Simulation summary

[a learned potential, on slabs that it relaxed and DFT didn't] Y2O2(CN2) (yttrium oxycyanamide) in No. 164: mean surface energy of the equilibrium shape, from slabs that a learned potential relaxed and DFT didn't = 0.91 J/m², share of the equilibrium shape on its main form of face, from slabs that a learned potential relaxed and DFT didn't = 85 %, flatness of the equilibrium shape, from slabs that a learned potential relaxed and DFT didn't = 1, elongation of the equilibrium shape, from slabs that a learned potential relaxed and DFT didn't = 1.22, sphericity of the equilibrium shape, from slabs that a learned potential relaxed and DFT didn't = 0.84
[r²SCAN+rVV10] TlPb2Br4Cl3 in C2/m: volume = 29.0 Å³/atom
[r²SCAN+rVV10] CuGeCl3 in No. 146: volume = 27.2 Å³/atom
[LDA (charged gate)] Cl|Si1Ge2Si1|H at +3% strain with 19×10¹² electrons per cm²: Stark shift of the gap = -8 meV, gate voltage = 0.706 V, capacitance-equivalent thickness = 1.74 nm
[r2SCAN] layered perovskite strontium pyroniobate in No. 36: formation energy = -3.20 eV/atom
[r2SCAN] ThHf2Bi in Cmcm: formation energy = -0.36 eV/atom
[r2SCAN] Cu4MgAs2 in No. 166: density = 6.88 g/cm³, cohesive energy = 3.42 eV/atom, states at Fermi level = 0.211 per eV per atom
[r²SCAN+rVV10] AlAuTh in No. 189: density = 11.26 g/cm³, energy above competing phases = 17 meV/atom, cohesive energy = 5.32 eV/atom, states at Fermi level = 0.46 per eV per atom
[r2SCAN] SnS (tin monosulfide) in No. 198: formation energy = -0.45 eV/atom; vs expt.: SnS (Pnma): formation enthalpy -0.518 eV/atom (298 K)
[PBE] Ni2PtBe2 in P4/nmm, no spin: volume = 10.4 Å³/atom
[r²SCAN+rVV10] LaMgNi4 in F-43m: calculated band gap = 0.00 eV; vs expt.: band gap 0 eV (a metal, no gap)
[r2SCAN] SrCu in P63/mmc: formation energy = -0.08 eV/atom
[PBE] InRh2Ce in No. 225: net magnetic moment = 0.10 μB/atom
[HSE06] CuLaSe2 in No. 14: calculated least direct gap = 1.73 eV
[r2SCAN] Ga3NiCo2 in No. 164: largest atomic moment = 0.95 μB, magnetisation = 0.31 T, size of the spin polarisation at Fermi level = 17 %, lead of parallel spins over the best other order = 27.8 meV per magnetic atom
[PBE] CrB-type CoTh: net magnetic moment = 0.00 μB/atom
[r2SCAN] La3CuBeS6 in P63: formation energy = -1.89 eV/atom
[r2SCAN] orthorhombic strontium hafnate in No. 62: density = 7.64 g/cm³, energy above competing phases = -49 meV/atom, cohesive energy = 6.99 eV/atom; vs expt.: density 7.6 g/cm³ (orthorhombic perovskite)
[r2SCAN] BiBaRbF6 in No. 8: net magnetic moment = 0.00 μB/atom
[band alignment in G0W0 (on r²SCAN's bands)] NaGaP2S6 in P312, (0001) surface: ionisation energy by G0W0 = 7.54 eV, electron affinity by G0W0 at the most stable face = 4.73 eV
[r2SCAN] Ta6AsSe in No. 11: mean surface energy of the equilibrium shape = 1.33 J/m², share of the equilibrium shape on its main form of face = 50 %, flatness of the equilibrium shape = 1.9, elongation of the equilibrium shape = 1.28, sphericity of the equilibrium shape = 0.81, formation energy of a 5 nm particle = -0.118 eV per atom
[r2SCAN] (101) InPd2Sr2 surface in No. 15: surface energy = 0.73 J/m2
[r2SCAN] Ba2HIO6 in No. 8: volume = 14.8 Å³/atom
[r2SCAN] NiNa2O2 in No. 36: formation energy = -1.39 eV/atom